Simulation summary

Calculations on Ca3Fe2Ge4O14 (P321, no. 150) with PBE+U yield an E_f of -2.39 eV/atom.

Calculations on D022 NbAl3 (I4/mmm) with DFT (LDA) (remark: doubtful: differences from other cells or methods may come from unequal k-meshes, smearings or other settings) yield a lowest zone-centre optic mode frequency (negative when imaginary) of 174.1 cm⁻¹.

As measured, AgInTe2 (I-42d) has a volume of 33.02 Å³/atom (diffraction). With DFT-PBE, we obtain for AgInTe2 (silver indium ditelluride) (P-4m2, no. 115) an average volume per atom of 35.1 A^3/atom.

Calculations on NiAs-type titanium monoarsenide (+1.6% biaxial strain in the (0001) plane, other dimensions held) with MS2 yield a density of states within about 0.2 eV of the Fermi energy of 0.764 states/eV per atom, an average band velocity magnitude at E_F of 3.126 10⁵ m/s, a strain energy per atom of 6.842 meV/atom and a mean in-plane normal stress in the tension-positive convention of 3.782 GPa.

Calculations on VMoN2 (P-3m1, no. 164) (-1.5% biaxial strain in the (0001) plane) with DFT-PBEsol yield a cell length a of 2.738 angstrom, a unit-cell parameter c of 5.482 angstrom, a crystal density of 8.160 g cm⁻³, an average nearest-neighbor distance ⟨d_NN⟩ of 2.066 angstrom, a shortest bond length from V to its first coordination sphere of 2.040 angstrom and a longest V–neighbour distance in the first coordination sphere of 2.040 angstrom.

With r²SCAN+D3(BJ), we obtain for Hf2ZrGeO8 (R3m, no. 160) (remark: doubtful) an average electron effective mass of 1.64 m_0.

Calculations on TlGaSb2 (P4/mmm, no. 123) with DFT-PBEsol yield an E_f of 0.08 eV/atom.

Calculations on MnFe2Ni3 (P4/mmm, no. 123) (-1.6% biaxial strain in the (001) plane) with PET-OMat-S (machine-learned potential) yield a strain energy per atom of 3.002 meV/atom and a mean in-plane normal stress in the tension-positive convention of -2.743 GPa.

With PW91, we obtain for Li2NiZrO4 (C2/m, no. 12) (-1.6% uniaxial strain along [010]) a hole eff. mass (directional harmonic avg.) of 1.412 m_0, a largest local magnetic moment (spin contribution) of 1.527 Bohr magnetons, a strain energy per atom of 2.153 meV/atom and a uniaxial stress (+ tensile, − compressive) of -4.333 GPa.

With DFT-PBEsol, we obtain for Cr2OSe (R-3m, no. 166) (remark: not the ground state) an E_f of -0.50 eV/atom.

With DFT-PBEsol, we obtain for AgCuO (Cmcm, no. 63) a hole eff. mass (directional harmonic avg.) of 0.893 m_0.

With DFT-r2SCAN, we obtain for MnZn2SiO5 (P4/nmm, no. 129) a total magnetic moment per atom of 0.56 μB/atom.